We ran PET-MAD-S 1.6 (machine-learned potential) on ordered InP0.4As0.6 in Imm2 (+1% biaxial strain in the (010) plane) (remark: without LO-TO splitting) and found that its highest zone-center phonon frequency is 311 cm⁻¹.
We ran r2SCAN+D4 on ordered CdS0.5Se0.5 in P4/mmm (+0.8% uniaxial strain along [001]) (remark: without LO-TO splitting) and found that its highest zone-center phonon frequency is 200 cm⁻¹.
We ran GFN1-xTB (tight binding) on ordered Sn0.2Si0.8C in P3m1 (+1.5% biaxial strain in the (11-20) plane, other dimensions held) (remark: without LO-TO splitting) and found that its highest zone-center phonon frequency is 823 cm⁻¹.
When ordered Mo0.5W0.5S2 in P-6m2 (-2% biaxial strain in the (0001) plane) is calculated with LDA (remark: without LO-TO splitting), the highest zone-center phonon frequency is 481 cm⁻¹.
We ran LDA on CdPbSe2 in P4/mmm (remark: without LO-TO splitting) and found that its highest zone-center phonon frequency is 129 cm⁻¹.
When Mg2CdZn3O6 in Cm (-2.25% uniaxial strain along [001], other dimensions held) is calculated with PBEsol (remark: without LO-TO splitting), the highest zone-center phonon frequency is 591 cm⁻¹.
When ordered K0.5Li0.5NbSe3 in R32 is calculated with MACE-MPA-0 (machine-learned potential) (remark: without LO-TO splitting), the highest zone-center phonon frequency is 238 cm⁻¹.
When PtAg5 in P-3m1 is calculated with MACE-MPA-0 (machine-learned potential) (remark: without LO-TO splitting), the highest zone-center phonon frequency is 153 cm⁻¹.
When Cd2PI in R3m (-1.5% biaxial strain in the (0001) plane) is calculated with PET-OMat-S+D3(BJ) (machine-learned potential) (remark: without LO-TO splitting), the highest zone-center phonon frequency is 297 cm⁻¹.
When Ti5RhAl10 in P4mm is calculated with PET-OMat-S (machine-learned potential) (remark: without LO-TO splitting), the highest zone-center phonon frequency is 358 cm⁻¹.
When PdAuAg2 in Pmm2 is calculated with EAM (force field) (remark: without LO-TO splitting), the highest zone-center phonon frequency is 190 cm⁻¹.
When BiSbTe3 in R3m is calculated with PBE+D3(BJ) (remark: without LO-TO splitting), the highest zone-center phonon frequency is 158 cm⁻¹. As measured, BiSbTe3 (alloy, R-3m) has a highest zone-centre phonon of 155.5 cm⁻¹ (Raman).
When FeCoPtNi in Pm is calculated with EAM (force field) (remark: without LO-TO splitting), the highest zone-center phonon frequency is 292 cm⁻¹.
When delta-TiH2 in Fm-3m is calculated with PET-MAD-S 1.6 (machine-learned potential) (remark: without LO-TO splitting), the highest zone-center phonon frequency is 1326 cm⁻¹.
When Cs2HF in R-3m is calculated with PBE (remark: without LO-TO splitting), the highest zone-center phonon frequency is 592 cm⁻¹.
When BaCaSn2O6 in Amm2 is calculated with r2SCAN (remark: without LO-TO splitting), the highest zone-center phonon frequency is 788 cm⁻¹.